Formula, Space group, Case, Theory, Remark, Result, lab value
tetragonal FeAlB2As4O16, I-4, -, r2SCAN+U, -, computed direct gap Eg^dir 3.89 eV, -
tetragonal Ta-Nb compound TaNb, P4_2/mmc, -, r2SCAN, -, formation energy from the elements 0.07 eV per atom, -
Zr6Pb3C4, R3m, -, r2SCAN, -, bulk modulus 109 GPa, -
(110) cubic calcium aluminum oxide Ca4Al6O13 surface, I-43m, -, r2SCAN, -, ionisation energy 4.81 eV, -
(0001) rhombohedral Ti9Au2Si2C4N2 surface, R-3m, slab: large, RPBE, -, DFT (RPBE) adsorption energy for O* 2.50 eV, -
rhombohedral zinc titanium osmium oxide Zn15Ti16OsO48, R3, -, r2SCANh, -, computed electronic band gap Eg with SOC included 1.65 eV; ρ 5.49 g/cc; E_compound − E_competing phases 36 meV per atom, -
rhombohedral KNbO3, R3m, -, r2SCAN+rVV10, -, bulk modulus 136 GPa, KNbO3 (Amm2): bulk modulus 142 GPa (high-pressure X-ray diffraction)
(1-10) triclinic AgBi2TaTe2O10 surface, P-1, -, r2SCAN, perhaps lowered by a distortion, specific surface energy 0.38 J m⁻², -
hexagonal copper gallium iridium oxide Cu3Ga2IrO6, P6_3/mcm, -, HSE06, -, computed direct gap Eg^dir 2.53 eV, -
(H3O)Ti2O3(HF)F3·2H2O, P-1, -, G0W0@r2SCAN, -, computed Eg (G0W0) 5.28 eV, -
orthorhombic Ca7YCr7SiO32, I222, -, r2SCAN+U, -, ρ 3.27 g/cc; E_compound − E_competing phases 32 meV per atom, -
orthorhombic KGdOF2, Pnma, -, r2SCAN, -, cell volume per atom 17.2 Å3/atom, -
triclinic SrPbAl4O2(BO3)4, P-1, -, r2SCAN, -, bulk modulus 57 GPa, -
orthorhombic Er-Ga compound ErGa, Cmcm, -, r2SCAN, -, bulk modulus 77 GPa, -
tetragonal silver copper niobium telluride AgCu2NbTe4, P-42m, interstitial hydrogen atom, "the study of a defect (r2SCAN, against HSE06's band edges)", -, defect formation enthalpy at mid-gap EF under the growth conditions most favourable to the defect 2.01 eV, -
ZnTiNb2O8, P-4m2, (201) surface, r2SCAN, -, specific surface energy 0.90 J m⁻², -
(001) orthorhombic aluminum phosphide AlP surface, Pbca, against: water, "band alignment (HSE06, as a correction to r2SCAN+rVV10)", about 0.3 eV more on a face of like energy, band-edge margin for hydrogen production at pH 7 with the HSE06 hybrid functional 0.44 eV; HSE06 limiting driving force for water splitting at pH 7 on the most stable surface 0.44 eV, -
Si2N2Te, Cmc21, -, r2SCAN, -, ρ 4.33 g/cc; E_compound − E_competing phases 199 meV per atom; cohesive energy 4.96 eV per atom, -
monoclinic Ni-Au-In compound NiAu7In, Cm, -, r2SCAN, -, bulk modulus 147 GPa, -
Ti2ON, I41/amd, -, r2SCAN, -, modulus of rigidity (G) 97 GPa; Young's modulus of elasticity 256 GPa, -
(10-12) hexagonal zirconium nitride Zr5N6 surface, P6_3/mmc, -, r2SCAN, -, workfunction 3.48 eV, -
W3TeSe5, Cm, -, r2SCAN+rVV10, -, modulus of rigidity (G) 33 GPa; Young's modulus of elasticity 81 GPa, -
MgNi2Ga, Fm-3m, -, r2SCAN, -, bulk modulus 138 GPa, -
tetragonal Cs16Ag7Bi8InBr48, I4/m, -, HSEsol, -, computed energy gap 1.39 eV, -